First-principles data

| Crystal | Symmetry | measured | Functional | Result |
|---|---|---|---|---|
| tetragonal Ba₄Mo₅O₁₅ | P4/m | - | r2SCAN | largest atomic moment 0.82 μB; magnetisation 0.00 T; size of the spin polarisation at Fermi level 0.0 %; lead of parallel spins over the best other order -28 meV per magnetic atom |
| tetragonal MgSiSr | P4/nmm | - | LDA | volume 24.3 Å³/atom |
| TiGeO3 | R-3 | - | r2SCAN with independent particles and HSE06's gap | electronic permittivity by independent particles 5.05; spread of the onset of absorption between polarisations 0.49 eV; limiting solar efficiency of a film 500 nm thick 9.7 %; absorption coefficient at 589 nm 0.00 per μm |
| tetragonal BaGeLi₂S₄ | I-42m | - | r2SCAN | depth of absorption at 30.4 nm by TDDFT 123.9 nm; depth of absorption at 58.4 nm by TDDFT 13.4 nm; reflectance at 30.4 nm by TDDFT 0.25 %; reflectance at 58.4 nm by TDDFT 8.8 %; depth of absorption at 30.4 nm over that at 58.4 nm 9.2 |
| Ge2TeSe | Cm | - | r2SCAN+rVV10 | density 5.81 g/cm³; cohesive energy 3.43 eV/atom |
| hexagonal Be₃Cu₂Li | P6/mmm | - | PBE | formation energy 0.00 eV/atom |
| rock salt yttrium monotelluride | Fm-3m | volume = 28.30 Å³/atom (diffraction) | r2SCAN+rVV10 | volume 29.0 Å³/atom |
| monoclinic AgIn₃K₂Se₆ | C2/c | - | r2SCAN+rVV10 | mean electron effective mass 0.22 m_e |